DFT results

Within r²SCAN, orthorhombic Ba2SiO4 (#62) is found to have a unit-cell parameter a of 7.525 Å, a unit-cell parameter b of 5.803 Å and a length of lattice vector c of 10.261 Å. In experiments on Ba2SiO4 (Pnma), a = 7.507, b = 5.811, c = 10.22 Å (powder XRD, on the paper's own axes).
Within r²SCAN, FeSi-type MnSi is found to have a ΔE_f of -0.33 eV atom⁻¹. Experiment gives it a formation enthalpy of -60.7 kJ/mol (298 K).